| Formula | Symmetry | System | Method | Result | measured |
|---|---|---|---|---|---|
| tin selenide | I4/mmm, no. 139 | selenium-site sulfur (S_Se), 1 in every 18 substituted | r2SCAN | unit-cell parameter a 4.260 Å; length of lattice vector c 13.04 Å; ⟨d_NN⟩ (dopant site, 5-fold coordination) 2.877 Å; volumetric strain based on volume per atom -0.453 % | - |
| VNi2Al | Fm-3m, no. 225 | - | r2SCAN | unit-cell parameter a 5.748 Å; mass density 6.830 g cm⁻³; mean nearest-neighbor separation 2.489 Å; minimum distance between any two atoms 2.489 Å | a = 5.8 Å |
| Hf5S8Se2 | P3m1, no. 156 | selenium-site chlorine (Cl_Se) (site 1 of 2), 1 in every 6 substituted | r2SCAN+D3(BJ) | unit-cell parameter a 3.643 Å; length of lattice vector c 29.75 Å; ⟨d_NN⟩ (dopant site, 3-fold coordination) 2.679 Å; volumetric strain based on volume per atom -0.540 % | - |
| P2S3 | Pmn21 | - | HSE06+D3 | unit-cell parameter a 10.58 Å; b-axis length 5.322 Å; length of lattice vector c 4.554 Å; mass density 2.047 g cm⁻³; mean nearest-neighbor separation 2.111 Å; average spacing between adjacent layers 5.322 Å | - |
| PdCu7 | Fm-3m, no. 225 | palladium-site silver (Ag_Pd), 1 in every 4 substituted | r2SCAN | unit-cell parameter a 7.272 Å; ⟨d_NN⟩ (dopant site, 12-fold coordination) 2.587 Å; volumetric strain based on volume per atom 0.592 % | - |
| ScNi2Al2 | P4/nmm | - | r2SCAN | unit-cell parameter a 3.809 Å; length of lattice vector c 10.33 Å; mass density 4.792 g cm⁻³; mean nearest-neighbor separation 2.454 Å; minimum distance between any two atoms 2.318 Å | - |
| Sn7C | P-4m2, no. 115 | - | r2SCAN | unit-cell parameter a 4.348 Å; length of lattice vector c 12.65 Å; mass density 5.855 g cm⁻³; mean nearest-neighbor separation 2.644 Å; average bond length from C to its 4 closest atoms 2.414 Å | - |
| Pd20Te7 | R-3, no. 148 | tellurium-site chlorine (Cl_Te) (12-fold site), 1 in every 14 substituted | r2SCAN | unit-cell parameter a 11.96 Å; length of lattice vector c 11.18 Å; ⟨d_NN⟩ (dopant site, 12-fold coordination) 2.964 Å; volumetric strain based on volume per atom -0.630 % | - |
| MgZn6Ga2 | Immm, no. 71 | - | r2SCAN | unit-cell parameter a 3.052 Å; b-axis length 7.443 Å; length of lattice vector c 12.82 Å; mass density 6.340 g cm⁻³; mean nearest-neighbor separation 2.581 Å; minimum distance between any two atoms 2.518 Å | - |
| HfNb2Mo3 | P4/mmm | Ti substituting for Nb, 1 in 8 | r2SCAN | unit-cell parameter a 3.231 Å; length of lattice vector c 9.811 Å; ⟨d_NN⟩ (dopant site, 8-fold coordination) 2.781 Å; volumetric strain based on volume per atom -0.400 % | - |
| Ta2MnIn | P4/mmm, no. 123 | - | r2SCAN | unit-cell parameter a 2.949 Å; length of lattice vector c 7.802 Å; mass density 13.01 g cm⁻³; mean nearest-neighbor separation 2.692 Å; average bond length from Ta to its 4 closest atoms 2.607 Å | - |
| Mg2Rh9Zn | P4/mmm, no. 123 | - | r2SCAN | unit-cell parameter a 3.818 Å; length of lattice vector c 11.54 Å | - |